Simulation summary

[r2SCAN] Ac2Ti2As2O3 (I4/mmm, No. 139) (remark: the magnetic order is undecided): largest local moment = 0.46 μB, magnetization = 0.10 T, absolute value of the spin polarization at EF = 47 %, energy by which FM order is favored over the best competing order = 0.1 meV per magnetic atom
[r2SCAN+rVV10] Mn3Rh4Sb (R-3m): largest local moment = 3.99 μB, magnetization = 1.40 T, absolute value of the spin polarization at EF = 89 %, energy by which FM order is favored over the best competing order = 41 meV per magnetic atom
[r2SCAN] CaFe2F6 (P-31m, No. 162): largest local moment = 3.45 μB, magnetization = 0.00 T, energy by which FM order is favored over the best competing order = -1 meV per magnetic atom
[r2SCAN] RbO3 (I4/mcm, No. 140): largest local moment = 0.30 μB, magnetization = 0.00 T, energy by which FM order is favored over the best competing order = -1 meV per magnetic atom
[PBE] CoMn2O4 (I41/amd): largest local moment = 3.23 μB, magnetization = 0.78 T, absolute value of the spin polarization at EF = 89 %, energy by which FM order is favored over the best competing order = -202 meV per magnetic atom [expt.: CoMn2O4 (spinel): saturation moment per atom 0.014 μB (4 K)]
[r2SCAN] tetragonal LaFeAsO: largest local moment = 2.91 μB, magnetization = 0.00 T, energy by which FM order is favored over the best competing order = -332 meV per magnetic atom [expt.: ordered moment 0.63 μB (for Fe, in the low-temperature orthorhombic phase, at 2 K, by neutron diffraction, on a powder)]
[r2SCAN+U] Li2FeO3 (C2/m, No. 12): largest local moment = 3.35 μB, magnetization = 0.00 T, absolute value of the spin polarization at EF = 0.0 %, energy by which FM order is favored over the best competing order = -14 meV per magnetic atom
[r2SCAN] HfFe4Sn (F-43m, No. 216): largest local moment = 2.71 μB, magnetization = 1.25 T, absolute value of the spin polarization at EF = 15 %, energy by which FM order is favored over the best competing order = 51 meV per magnetic atom
[r2SCAN] VGeSi (P3212, No. 153): largest local moment = 0.30 μB, magnetization = 0.09 T, absolute value of the spin polarization at EF = 26 %, energy by which FM order is favored over the best competing order = 3 meV per magnetic atom
[PBE] Ce2Ir6Zn11 (R-3m, No. 166): largest local moment = 0.43 μB, magnetization = 0.03 T, absolute value of the spin polarization at EF = 33 %, energy by which FM order is favored over the best competing order = 1 meV per magnetic atom
[HSE06] RbFeSe2 (I-4m2, No. 119): largest local moment = 3.75 μB, magnetization = 0.00 T, energy by which FM order is favored over the best competing order = -297 meV per magnetic atom [expt.: RbFeSe2 (C2/c): ordered moment 2.66 μB (powder, for Fe, neutron diffraction)]
[PBE] Na3GdI6 (C2/m, No. 12): largest local moment = 6.91 μB, magnetization = 0.20 T, energy by which FM order is favored over the best competing order = 0.0 meV per magnetic atom